First-principles data

According to DFT-PBEsol, BaCuZnSn (space group R3m) has a volume of 25.1 Å³/atom.

At the DFT-HSE06 level, Ti3Mo2Cu (space group P4/mmm, #123) shows a volume of 15.4 Å³/atom.

According to HISS, Ge5Si3 (space group R3m, #160) has a volume of 21.4 Å³/atom.

At the SG4 level, LaPt3Cu2 (space group P6/mmm, #191) shows a volume of 16.9 Å³/atom.

At the DFT-PBEsol level, Li2Be2PAs (space group P-6m2, #187) shows a volume of 14.4 Å³/atom.

At the DFT-r2SCAN level, BeCd3S2Te2 (space group R3m, #160) shows a volume of 27.0 Å³/atom.

At the DFT-r2SCAN level, In3GaP3As (space group Cm, #8) shows a volume of 24.9 Å³/atom.

According to MS0, CsInBr3 (space group Imm2, #44) has a volume of 45.9 Å³/atom.

At the DFT-PBEsol level, MgCdO2 (space group R-3m, #166) (biaxial ε∥ = +0.8%, (0001) plane) shows a volume of 11.3 Å³/atom.

At the HSE06+D3 level, Sb4Se3Te3 (space group Cm, #8) shows a volume of 29.7 Å³/atom.

At the DFT-PBEsol level, SrCdSi (space group I-4m2, #119) shows a volume of 25.8 Å³/atom.

According to AM05, Ag2SiS3 (space group Cmc21, #36) has a volume of 20.7 Å³/atom.

According to DFT-PBEsol, Ga2AsP (space group P-4m2) (4 + 4 superlattice) has a volume of 21.3 Å³/atom.

According to HSE03, Cd3Zn2Al (space group Cmmm) has a volume of 19.8 Å³/atom.

At the EAM (force field) level, TaNi5 (space group F-43m, #216) shows a volume of 11.9 Å³/atom.

According to r²SCAN+rVV10, LaNi4Ge (space group Cmmm, #65) has a volume of 14.4 Å³/atom.

At the TM level, WTi2SiC4 (space group P3m1, #156) shows a volume of 12.3 Å³/atom.

At the HISS level, Ta5NbRu2 (space group I4/mmm, #139) shows a volume of 16.7 Å³/atom.

At the DFT-PBEsol level, Ti2Pt2InSb (space group I-42d) shows a volume of 19.5 Å³/atom.

At the DFT-PBEsol level, Ca4InGa5Si2 (space group Imm2, #44) shows a volume of 22.5 Å³/atom.

According to EAM (force field), TaPt6Al (space group P4/mmm, #123) has a volume of 15.4 Å³/atom.

At the HSE03 level, Rh2Ni2Mg3In (space group Fmmm, #69) (biaxial ε∥ = +1.5%, (100) plane) shows a volume of 14.9 Å³/atom.

According to PET-OMat-S (machine-learned potential), InGaP2 (space group R3m) has a volume of 23.6 Å³/atom.

According to DFT-r2SCAN, CuPdNi2Ge2 (space group P4mm, #99) has a volume of 13.4 Å³/atom.

At the DFT-HSE06 level, Mg3HgO4 (space group P-6m2, #187) shows a volume of 13.0 Å³/atom.

According to DFT-r2SCAN, NiAl (nickel monoaluminide) (space group Pmmn, #59) has a volume of 12.2 Å³/atom. In experiments on NiAl (Pm-3m), the volume is 11.96 Å³/atom (diffraction).

According to DFT-HSE06, Sc2S (space group P63mc, #186) has a volume of 20.5 Å³/atom.

According to OFR2, LiGaSSe (space group I212121, #24) has a volume of 21.1 Å³/atom.

At the GFN1-xTB (tight binding) level, Si4Ge3Sn (space group Cm) (-3% biaxial strain in the (001) plane) shows a volume of 23.5 Å³/atom.

At the DFT-PBEsol level, Cu2ZnCdV2O8 (space group C2/m, #12) shows a volume of 11.5 Å³/atom.

According to DFT-PBEsol, Cu2HgGeTe3Se (space group Cm, #8) has a volume of 26.6 Å³/atom.

According to r²SCAN+D3(BJ), Hf2TiS2Se4 (space group P3m1) (-3% biaxial strain in the (0001) plane) has a volume of 22.1 Å³/atom.